Calculated properties

| crystal | space group | system | theory | remark | result | experiment |
|---|---|---|---|---|---|---|
| FeTa₅ | P4/mmm, no. 123 | - | PET-OMat-S (machine-learned potential) | - | bulk modulus B 194 GPa | - |
| ordered Ba₀.₈Sr₀.₂Te | R3̄m, no. 166 | - | SevenNet-0 (machine-learned potential) | - | Hill shear modulus 8.07 GPa; VRH Young's modulus 21.86 GPa; C11 33.60 GPa; C12 19.54 GPa; C13 21.01 GPa; C33 36.74 GPa | - |
| Ta₂GaTiC₄ | P2/m, no. 10 | - | PET-MAD-S 1.6 (machine-learned potential) | - | Hill shear modulus 154.3 GPa; VRH Young's modulus 389.4 GPa; ν (Hill average) 0.262; longitudinal sound speed in the polycrystalline material 6.862 km/s; polycrystalline transverse sound velocity 3.897 km/s; θD from elastic constants 584.0 K | - |
| RuMoVTa | P4mm, no. 99 | - | RPA@r2SCAN | - | E_form -0.30 eV atom⁻¹ | - |
| ordered VS₁.₅Se₀.₅ | Pm, no. 6 | - | OFR2 | - | electronic density of states near the Fermi level (within about 0.2 eV) 0.399 states/eV per atom; spin polarisation of the electronic states near the Fermi level 61.82 %; highest spin magnetic moment among all atomic sites 1.097 Bohr magnetons | - |
| SnCu₂ | P3̄m1, no. 164 | - | r2SCAN+SOC | - | volume 15.6 Å³ per atom | - |
| NbTe₂Br₂ | P1̄, no. 2 | - | rVV10 | - | lowest zone-center optical phonon frequency (negative if imaginary) 55.66 cm⁻¹ | - |
| NiPt | R3̄m, no. 166 | (112̄0) in-plane biaxial strain of +1% | MEAM (force field) | - | lowest zone-center optical phonon frequency (negative if imaginary) 131.9 cm⁻¹ | - |
| PtRhRuNb | Pmmm, no. 47 | - | r2SCAN-L | - | electronic density of states near the Fermi level (within about 0.2 eV) 0.572 states/eV per atom; ⟨vF⟩ 5.015 10⁵ m/s | - |
| AlNi₂Pd | P4/mmm, no. 123 | - | HISS | doubtful: the cell isn't fully relaxed | lowest zone-center optical phonon frequency (negative if imaginary) 155.5 cm⁻¹ | - |
| ordered Ta₀.₅Nb₀.₅Mo₄ | Cmmm, no. 65 | +2% biaxial (001) strain at constant perpendicular cell length | DFT (PBEsol) | doubtful | electronic density of states near the Fermi level (within about 0.2 eV) 0.501 states/eV per atom | - |
| VTiSi | P4/nmm, no. 129 | - | WC | - | electronic density of states near the Fermi level (within about 0.2 eV) 0.535 states/eV per atom | - |
| TiRuFeGe | F-43m | - | hybrid DFT (HSE06) | - | theoretical band gap 1.33 eV | - |
| BiK₂CsF₆ | R3, no. 146 | pressurized to 1.5 GPa | DFT (r2SCAN) | doubtful: two programs disagree under PBEsol | c 15.60 angstrom | - |
| AlB2-type TiB2 | P6/mmm | - | DFT (r2SCAN) | - | volume 8.5 Å³ per atom | volume = 8.55 Å³/atom (diffraction) |
| molybdenum trifluoride | R3̄c, no. 167 | - | PBEsol+SOC | not the ground state | total magnetic moment per atom 0.75 μ_B/atom | - |
| magnesium orthosilicate | P3̄m1, no. 164 | uniaxial strain ∥ [112̄0]: +1.2% | DFT (r2SCAN) | - | theoretical minimum direct band gap 5.588 eV | unstrained Mg2SiO4 (forsterite, Pnma): band gap = 8.7 eV (300 K, normal-incidence specular reflectance) |
| Mg₂SrP₂ | P3̄m1, no. 164 | +2.4% strain along [0001], no Poisson relaxation | PET-MAD-S 1.6+D3(BJ) (machine-learned potential) | - | strain energy per atom 4.186 meV atom⁻¹; tension-positive uniaxial stress 2.388 GPa | - |
| NiPtGe₂Si₂ | R3̄m, no. 166 | uniaxial strain ∥ [0001]: +2.4% | AM05 | - | electronic density of states near the Fermi level (within about 0.2 eV) 0.349 states/eV per atom | - |
| Sr3SSe2 | P-3m1 | at 0.5 GPa | WC | - | theoretical minimum direct band gap 2.667 eV | - |
| PbSbO₂F | P2₁/m, no. 11 | - | hybrid DFT (HSE06) | - | lowest zone-center optical phonon frequency (negative if imaginary) 37.09 cm⁻¹ | - |
| SnAu₂Ba | R3̄m, no. 166 | - | WC | - | volume 27.2 Å³ per atom | - |
| hafnium monosulfide | I4₁md, no. 109 | - | B3PW91 | - | volume 16.9 Å³ per atom | - |
| Mo₃TaNb₂ | P4mm, no. 99 | - | DFT (PBEsol) | - | volume 16.3 Å³ per atom | - |